Simulation summary

Crystal & Space group & Case & Functional & Remark & Volume [Å³ per atom] & measured \\
\hline
KAlBiH & P3m1, No. 156 & - & r2SCAN50 & - & 25.7 & - \\
magnesium metasilicate post-perovskite & - & - & SevenNet-l3i5 (machine-learned potential) & - & 8.3 & MgSiO3 (Pbca): volume 10.41 Å³/atom (diffraction) \\
In$_{4}$PAs$_{3}$ & Amm2, No. 38 & - & GFN1-xTB (tight binding) & - & 27.7 & - \\
Mg$_{3}$ZnGa$_{2}$P$_{2}$N$_{8}$ & P1, No. 1 & - & HSE06 & - & 10.9 & - \\
C$_{12}$H$_{24}$N$_{2}$S$_{2}$ & P$\bar{1}$, No. 2 & P = 1.5 GPa & HSE06+D3(BJ) & - & 8.0 & - \\
B1 calcia & - & uniaxially strained by -2.4% along [110] & TM & - & 13.7 & unstrained CaO (Fm-3m): volume 13.97 Å³/atom (293 K, diffraction) \\
TiSe$_{2}$ (titanium(IV) selenide) & P6$_{3}$mc, No. 186 & (0001) biaxial strain, ε = -2% & rev-vdW-DF2 & - & 21.4 & unstrained TiSe2 (P-3m1): volume 21.60 Å³/atom (diffraction) \\
Pb8Te3SeH8 & C2/m & - & PBEsol & - & 19.4 & - \\
NiAs-type scandium monotelluride & P6$_{3}$/mmc, No. 194 & uniaxially strained by -1.6% along [11$\bar{2}$0] & MACE-MPA-0 (machine-learned potential) & - & 25.4 & - \\
Fe$_{4}$Al$_{3}$Ge & P4/mmm, No. 123 & - & PBEsol & - & 11.5 & - \\
LiO$_{2}$I & P4$_{2}$/ncm, No. 138 & - & PBEsol+D3 & - & 13.4 & - \\
Zr$_{3}$Te$_{2}$ & I4/mmm, No. 139 & (001) biaxial strain, ε = +1.5% & r2SCAN+D3(BJ) & - & 25.9 & - \\
Ag$_{2}$Sn$_{2}$SiGeSe$_{8}$ & C2, No. 5 & (010) biaxial strain, ε = -2% & CHGNet 0.3.0 (machine-learned potential) & doubtful: it relaxed to a cell whose proportions differ from the given one's by over 8% & 28.0 & - \\
Rb$_{4}$KI$_{5}$ & Immm, No. 71 & - & r²SCAN & - & 49.5 & - \\
PbMgS2 & I-42d & - & r²SCAN & - & 28.2 & - \\
CuInSnTeSe$_{3}$ & P1, No. 1 & uniaxially strained by -2.4% along [010] & PBEsol & - & 27.0 & - \\